[SCAN] hexagonal WC, +6.75% shear deformation between [0001] and [112̄0]: density of electronic states g(E) within roughly 0.2 eV on either side of the Fermi level = 0.148 states/eV per atom, E(ε) − E(0) = 48.29 meV/atom, shearing stress = 21.90 GPa
[optB86b-vdW] MgYCu3Ag [R3m]: density of electronic states g(E) within roughly 0.2 eV on either side of the Fermi level = 0.461 states/eV per atom
[RS-DDH] InGaBAlP₄ [Pm]: theoretical minimum direct band gap = 1.135 eV
[r2SCAN-L] AlBNP [Pmm2], under biaxial strain of -2% in the (010) plane: theoretical bandgap = 0.00 eV
[vdW-DF2] BaPtGa3 [I4mm]: density of electronic states g(E) within roughly 0.2 eV on either side of the Fermi level = 0.577 states/eV per atom
[AM05] Nb2W3 [R-3m]: density of electronic states g(E) within roughly 0.2 eV on either side of the Fermi level = 0.500 states/eV per atom
[PBEsol] GeS₂ [Fdd2]: E_f = -0.35 eV atom⁻¹ [expt.: GeS2 (P21/c): formation enthalpy = -125 kJ/mol (at 298 K, by fluorine bomb calorimetry)]
[PBEsol+DMFT] intermetallic NiAl₄Ga [P4/mmm]: largest local d moment surviving at long times in the paramagnet = 0.018 μB, largest instantaneous d-electron local moment = 0.945 μB, QP mass enhancement = 1.021